Computed values

compound, symmetry, system, functional, remark, result, measured
monoclinic In2Cu2Hf2Se5S, "Pm, no. 6", -, GLLB-SC, -, calculated lowest direct band-gap energy E_dir 0.913 eV, -
triclinic Al4SeS3, "P1, no. 1", lattice fixed to that of Ga4SeS3, HSE06+D3(BJ), -, calculated lowest direct band-gap energy E_dir 1.908 eV, -
orthorhombic Al5Sb3Se3, "Pmm2, no. 25", "+2.4% strain along [010], no Poisson relaxation", r²SCAN+D4, -, calculated lowest direct band-gap energy E_dir 1.179 eV, -
orthorhombic ScPO4, "Cmcm, no. 63", -, DD-RSH-CAM, -, calculated lowest direct band-gap energy E_dir 7.898 eV, -
trigonal In5AlP5As, "P3m1, no. 156", -, HSE06, -, calculated lowest direct band-gap energy E_dir 1.286 eV, -
trigonal InAl2P2As, "P3m1, no. 156", -, TPSS, -, calculated lowest direct band-gap energy E_dir 1.116 eV, -
In2Al5P3As4, R3m, at 3 GPa, GGA-PBEsol, -, calculated lowest direct band-gap energy E_dir 1.151 eV, -
cubic SiH4, "I-43m, no. 217", -, HSE06+D3, -, calculated lowest direct band-gap energy E_dir 8.354 eV; median ħω of optical transitions 9.905 eV, -
VPO5, P4/nmm, started as P4/n, DSH, -, calculated lowest direct band-gap energy E_dir 4.619 eV, -
orthorhombic PbO2, "Pnma, no. 62", -, HSE06, doubtful, calculated lowest direct band-gap energy E_dir 0.612 eV, -
tetragonal Mg2SnS4, "I-42m, no. 121", -, HSE06, -, calculated lowest direct band-gap energy E_dir 3.678 eV, "Mg2SnS4 (orthorhombic, Pnma): band gap = 2.05 eV (approximate)"
orthorhombic CaZrO3, "Pnma, no. 62", pressurized to 8 GPa, GW (G0W0@HSE06), -, calculated lowest direct band-gap energy E_dir 6.449 eV, -
trigonal BaB2O3F2, "P31m, no. 157", -, M05, -, calculated lowest direct band-gap energy E_dir 10.50 eV, -
rhombohedral CaUO4, -, -, M06-SX, -, calculated lowest direct band-gap energy E_dir 4.905 eV, -
anatase (TiO2), -, -3% biaxial strain parallel to (001), PBE0, -, calculated lowest direct band-gap energy E_dir 5.078 eV, "unstrained TiO2 (anatase, I41/amd): smallest direct gap = 3.5 eV"
orthorhombic AgAlO2, -, "biaxially strained by +1% in the (001) plane, cell otherwise fixed", GLLB-SC, -, calculated lowest direct band-gap energy E_dir 2.581 eV, -
monoclinic ZnSb2O6, "C2/m, no. 12", -, r²SCAN, -, calculated lowest direct band-gap energy E_dir 1.517 eV, "ZnSb2O6 (P42/mnm): band gap = 3.31 eV (single crystal, 295 K, UV-vis absorption edge)"
orthorhombic C2Cl2FNS, "P212121, no. 19", "biaxially strained by +3.6% in the (001) plane, cell otherwise fixed", HSEsol, -, calculated lowest direct band-gap energy E_dir 5.187 eV, -
triclinic AlAsSSe3, "P1, no. 1", -, HSE06, -, calculated lowest direct band-gap energy E_dir 2.156 eV, -
monoclinic K2Se5, "C2/m, no. 12", -, HSE06, -, calculated lowest direct band-gap energy E_dir 1.924 eV; hole eff. mass (directional harmonic avg.) 0.502 m0, -
orthorhombic La4NiO8, "Cmmm, no. 65", -0.5% uniaxial deformation along [001], HSEsol, -, calculated lowest direct band-gap energy E_dir 2.072 eV, -
KH2PO3Se, Cm, -, GW (G0W0@PBE), -, calculated lowest direct band-gap energy E_dir 6.618 eV, -
tetragonal Ga5H9, "I4mm, no. 107", pressurized to 0.5 GPa, PBEsol+D3(BJ), -, calculated lowest direct band-gap energy E_dir 2.415 eV, -
hexagonal Pb3Si3N8, "P-6, no. 174", -0.8% biaxial strain parallel to (0001), GW (G0W0@r²SCAN), -, calculated lowest direct band-gap energy E_dir 1.247 eV, -
orthorhombic Rb2PbS2, "Ibam, no. 72", -, GGA-PBEsol, -, calculated lowest direct band-gap energy E_dir 1.593 eV, -
triclinic C8H8OS2, "P-1, no. 2", "biaxially strained by +1.5% in the (001) plane, cell otherwise fixed", HISS, -, calculated lowest direct band-gap energy E_dir 3.125 eV; hole eff. mass (directional harmonic avg.) 4.155 m0, -
rhombohedral CaS2C2O6F6, "R-3, no. 148", +1.2% biaxial strain parallel to (0001), rev-vdW-DF2, -, calculated lowest direct band-gap energy E_dir 6.581 eV, -
cubic SrSiCl6, "Fm-3m, no. 225", lattice fixed to that of BaSiCl6, HSEsol+SOC, -, calculated lowest direct band-gap energy E_dir 3.703 eV, -
rhombohedral Hg2Zn3Se4Te, "R3m, no. 160", pressurized to 6 GPa, HSE06, -, calculated lowest direct band-gap energy E_dir 0.847 eV, -
rhombohedral CdIn2SiO6, "R3, no. 146", -, HSE06, -, calculated lowest direct band-gap energy E_dir 2.950 eV, -
trigonal SiSe2, "P-3m1, no. 164", -, HSE06+D3, -, calculated lowest direct band-gap energy E_dir 1.901 eV, -
triclinic C4H5N3O5, "P-1, no. 2", -2.4% biaxial strain parallel to (001), r²SCAN+D4, -, calculated lowest direct band-gap energy E_dir 2.858 eV, -